Calculated properties

PBEsol+DMFT gives BiVO3 (R3c) a computed VBM–CBM gap of 1.12 eV.
WC predicts that Cu8 Ga1 (I4/mmm) has a computed VBM–CBM gap of 0.00 eV.
PBEsol+SOC gives Mn3Si (Pm-3n) a computed VBM–CBM gap of 0.00 eV. Experimentally, Mn3Si (Fm-3m) has a band gap of 0 eV (a metal, no gap).
PBEsol gives Ti6SiGe5 (C2) a computed VBM–CBM gap of 0.00 eV.